Computed values

[r2SCAN+rVV10] Na2CaSe2 (space group Pbcn, #60): computed band-gap energy = 2.85 eV
[r2SCAN meta-GGA] LiBeRuO4 (space group Pnma): largest site-resolved magnetic moment = 1.38 μ_B, saturation magnetization = 0.00 T, ferromagnetic stabilization energy relative to the lowest competing magnetic order = -106.1 meV per magnetic atom
[HSE06 hybrid DFT] double perovskite Sr2CdTeO6: computed minimum direct energy gap = 3.58 eV; vs experiment: band gap 3.8 eV (powder, diffuse reflectance)
[r2SCAN meta-GGA] SrCuGe (space group P63/mmc): net spin moment = 0.00 Bohr magnetons per atom
[r2SCAN meta-GGA] Ce2Rh3PtSi4 (space group Ibam, #72): volumetric mass density = 8.77 g/cm^3, energy above the convex hull of competing phases = 32 meV atom⁻¹, cohesive energy Ec = 5.97 eV/atom, electronic DOS g(EF) = 0.76 per eV per atom
[r2SCAN+U] Ba2FeRuO6 (space group I4/mmm, #139): ΔEf = -2.26 eV/atom
[r2SCAN+U] Ba2FeUO6 (space group I4/mmm, #139): volume per atom = 15.0 Å³ per atom; vs experiment: Ba2FeUO6 (Fm-3m): volume 14.61 Å³/atom (diffraction)
[r2SCAN meta-GGA] Na2PtS2 (space group Cmc21): electronic part of the relative permittivity at the r²SCAN level = 5.69
[r2SCAN+U] Li2VIO7 (space group P1, #1): volume per atom = 11.3 Å³ per atom
[a learned potential, which relaxed it where DFT didn't] Li2LaTa2O7 (space group I4mm): relaxed volume (MLIP only) = 13.17 Å³ per atom, E_form (relaxed and evaluated with an ML potential) = -2.871 eV/atom, distance to the convex hull for the structure optimised solely with a machine-learnt potential = 271 meV atom⁻¹
[HSE06 hybrid DFT] Ba2CdWO6 (space group R-3, #148): net spin moment = 0.00 Bohr magnetons per atom
[derived from G0W0@HSE06] CsRb2KS4 (space group P31m, #157): band gap increase from HSE06 to G0W0 = 1.60 eV
[r2SCAN meta-GGA] ε-tantalum nitride (space group P6/mmm, #191): volume per atom = 11.5 Å³ per atom; vs experiment: volume 11.31 Å³/atom (diffraction)
[r2SCAN+rVV10] NeTl2Ca3O4 (space group P-3m1, #164): bulk modulus K = 32 GPa
[DFT (PBE)] calcite-type scandium borate: volumetric mass density = 3.36 g/cm^3, energy above the convex hull of competing phases = -22 meV atom⁻¹, cohesive energy Ec = 6.96 eV/atom; vs experiment: density 3.45 g/cm³ (calcite type)
[r2SCAN meta-GGA] Mo4N3 (space group I4/mmm, #139), spin-unpolarized: volumetric mass density = 9.22 g/cm^3, cohesive energy Ec = 5.51 eV/atom, electronic DOS g(EF) = 1.002 per eV per atom
[HSEsol] Au2S (gold(I) sulfide) (space group Pn-3m, #224): volume per atom = 24.1 Å³ per atom; vs experiment: volume 21.09 Å³/atom (diffraction)
[r2SCAN+U] RbMnGa2O5 (space group Ama2): volume per atom = 15.4 Å³ per atom
[HSE06 hybrid DFT] GaAlO3 (space group P63/mmc): volume per atom = 9.5 Å³ per atom
[r2SCAN meta-GGA] CdSbO2Cl (space group P21/m, #11): volume per atom = 18.1 Å³ per atom
[r2SCAN+rVV10] Bi2Th3O8I2 (space group R-3m, #166): net spin moment = 0.00 Bohr magnetons per atom
[r2SCAN meta-GGA] Th3SiAs2 (space group P4/nmm, #129): smallest unscreened plasma frequency for any polarisation direction = 3.02 eV, intraband plasma frequency maximised over crystal directions = 4.07 eV, root mean square Fermi velocity = 5.69 10⁵ m/s, resistivity × mean free path (ρλ) = 20.8 10⁻¹⁶ Ω m², ρ0λ along the optimal transport axis = 17.6 10⁻¹⁶ Ω m², resistivity times electron mean free path along the axis where the product is largest = 32.7 10⁻¹⁶ Ω m²
[DFT (PBE)] Y4Cu3Ga2Ge3 (space group P-6m2): volume per atom = 20.0 Å³ per atom
[optB86b-vdW] Pt2Te3 (space group Immm, #71), spin-unpolarized: computed band-gap energy = 0.00 eV
[r2SCAN+U] Sr4Mn2O7 (space group C2/m, #12): volume per atom = 14.1 Å³ per atom
[DFT (PBE)] marcasite ruthenium diphosphide: net spin moment = 0.00 Bohr magnetons per atom
[r2SCAN+rVV10] ScZnPS (space group P63mc, #186): computed band-gap energy = 0.82 eV
[HSE06 hybrid DFT] CdGeN2 (cadmium germanium nitride) (space group I-42d, #122): computed minimum direct energy gap = 2.06 eV
[r2SCAN+U] ZnMnV4O8 (space group I-4, #82): volume per atom = 10.9 Å³ per atom
[r2SCAN+U] LiNiF4 (space group P2, #3) (remark: the magnetic order is undecided): largest site-resolved magnetic moment = 1.71 μ_B, saturation magnetization = 0.00 T, ferromagnetic stabilization energy relative to the lowest competing magnetic order = 0.0 meV per magnetic atom
[r2SCAN+U] CsFeTiO4 (space group P321, #150): volumetric mass density = 3.67 g/cm^3, energy above the convex hull of competing phases = 29 meV atom⁻¹
[HSE06 hybrid DFT] Na2PdH4 (space group I4/mmm, #139): computed minimum direct energy gap = 3.46 eV